DFT results

Within DFT (PBE), CoP2O6 (space group #136) is found to have a volume of 8 Å³ per atom. Experiment gives CoP2O6 (C2/c) a volume of 11.84 Å³/atom (diffraction).

FeAl (space group #221) was studied in DFT (PBE), where its volume equals 12 Å³ per atom. Measurements on it find a volume of 12.32 Å³/atom (diffraction).

SrAl2B2S7 (space group #155) was studied in PW91, where its volume equals 27 Å³ per atom.

Within rigid-ion Morse (force field), ZnSnO3 (space group #161) (+3% isotropic strain within the (0001) plane) is found to have an energy relative to the unstrained cell of 19.67 meV/atom and a mean in-plane stress, positive in tension of 9.206 GPa.

InB3N2P2 (space group P3m1) was studied in PET-OMat-S (machine-learned potential) (remark: doubtful: it includes the strain energy of another functional's geometry), where its formation energy equals 0.0 eV per atom.

CeYCo6B4 (space group P6/mmm) was studied in DFT (PBEsol), where its elastic constant C33 equals 330.0 GPa and its elastic constant C44 equals 128.4 GPa.

Au2CuSn3 (space group R-3c) was studied in WC (remark: doubtful: the average over energy may be far from the value at the Fermi level itself, and can even change the other way), where its density of states within about 0.4 eV of the Fermi level equals 0.352 states/eV per atom.

SrZn2P2 (space group #164) (under +3% shear between [11-20] and [0001]) was studied in DFT (PBEsol), where its calculated band gap equals 0.7 eV. As measured, unstrained SrZn2P2 (P-3m1) has a band gap of 1.7 eV (powder, diffuse reflectance).

Within DFT (PBE), a 2D form of ordered Sn0.5Ge0.5S0.5Se0.5 is found to have a calculated smallest direct gap of 1.261 eV.

Within r2SCAN+rVV10, LaTaO4 (space group #13) (under uniaxial strain of -1% in the [001] direction) is found to have a calculated smallest direct gap of 4.689 eV.

Within DFT (PBE), ordered CsBa1.5Sr1.5 (space group #160) (under uniaxial strain of +1% in the [0001] direction) is found to have a density of states within about 0.2 eV of the Fermi level of 1.664 states/eV per atom, an energy relative to the unstrained cell of 0.223 meV/atom and a uniaxial stress, positive in tension of 0.159 GPa.

FeCo3PdNi3 (space group #115) (under uniaxial strain of +1.2% in the [001] direction) was studied in DFT (PBEsol), where its density of states within about 0.2 eV of the Fermi level equals 1.128 states/eV per atom, its spin polarisation near the Fermi level equals -69.76 % and its largest spin moment on one atom equals 2.586 μB.

Within DFT-LDA, HgBa2CuO4 (space group #123) is found to have a lowest optical phonon at the zone centre (negative if imaginary) of 62.11 cm⁻¹.

SrMgHfZrO6 (space group #25) was studied in SevenNet-0+D3(BJ) (machine-learned potential), where its formation energy equals -3.1 eV per atom.

WMo3S2Se6 (space group Cm) (-3% biaxial strain in the (100) plane) was studied in PET-MAD-S 1.6+D3(BJ) (machine-learned potential), where its energy relative to the unstrained cell equals 26.40 meV/atom and its mean in-plane stress, positive in tension equals -7.073 GPa.

A sheet of TaWTe4 was studied in DFT (PBEsol), where its formation energy equals -0.2 eV per atom.

Within DFT (PBEsol), Si2As2O (space group #36) ((100)-plane biaxial strain: -2.25%, cell clamped out of plane) is found to have a mean distance to the nearest neighbour of 1.942 Å, a shortest distance from O to its first shell of neighbours of 1.674 Å and a longest distance from O to its first shell of neighbours of 1.674 Å.

Within DFT (PBEsol), K2NaGaAs2 (space group #72) (remark: doubtful) is found to have a mean electronic relative permittivity of 7.827 and a long-wavelength refractive index (mean over directions) of 2.798.

PdSn (space group P63/mmc) was studied in r2SCAN meta-GGA, where its density equals 9.259 g/cm³, its mean distance to the nearest neighbour equals 2.742 Å, its lattice constant a equals 4.088 Å, its lattice constant c equals 5.580 Å and its mean distance from the Pd site to its 8 nearest neighbours equals 2.754 Å.

LaZrNO2 (space group #51) was studied in DFT (PBEsol), where its electron effective mass equals 0.49 electron masses.

Within HSE06 hybrid DFT, In3Ga3WO12 (space group #146) is found to have a calculated smallest direct gap of 3.688 eV.

Within r2SCAN meta-GGA, B1 YS is found to have a density of states within about 0.2 eV of the Fermi level of 0.420 states/eV per atom, a mean Fermi velocity of 9.360 10⁵ m/s, a Drude plasma energy (mean over directions) of 7.093 eV and a resistivity times mean free path, ρλ (mean over directions) of 9.777 10⁻¹⁶ Ω m².

Ta3HfC2 (space group P63/mmc) was studied in DFT (PBEsol), where its volume equals 14 Å³ per atom.

zinc-blende InP (space group #216) (+2% isotropic strain within the (001) plane) was studied in rev-vdW-DF2, where its energy relative to the unstrained cell equals 5.119 meV/atom and its mean in-plane stress, positive in tension equals 1.554 GPa.

SiC (space group P63/mmc) was studied in non-SCC DFTB (tight binding), where its energy relative to the R3m structure equals 1116 meV/atom.

Within SevenNet-l3i5 (machine-learned potential), orthorhombic YCrO3 (remark: not the ground state) is found to have a volume of 11 Å³ per atom.

Within optB88-vdW, ordered CdSe0.5Te0.5 (space group #115) (+1% isotropic strain within the (001) plane) is found to have a volume of 33 Å³ per atom.

Within PET-MAD-S 1.6 (machine-learned potential), βII-Li3VO4 (pressure: 6 GPa) is found to have a volume of 10 Å³ per atom. As measured, Li3VO4 (Pmn21) at ambient pressure has a volume of 10.65 Å³/atom (diffraction).

Within DFT (PBEsol), Ta5HfC3Si3 (space group #8) is found to have a shortest distance from Si to its first shell of neighbours of 2.401 Å and a longest distance from Si to its first shell of neighbours of 3.133 Å.

Within DFT (PBEsol), AgGaSe2 (space group #156) (remark: doubtful) is found to have a mean Fermi velocity of 2.211 10⁵ m/s.

Sc2O2Se (space group #139) (pressure: 6 GPa) was studied in HSEsol, where its calculated band gap equals 2.0 eV.

SrSi6N8 (space group Imm2) (-4.5% uniaxial strain along [001], other dimensions held) was studied in r2SCAN meta-GGA, where its mean distance to the nearest neighbour equals 1.758 Å, its shortest distance from Si to its first shell of neighbours equals 1.668 Å and its longest distance from Si to its first shell of neighbours equals 1.746 Å.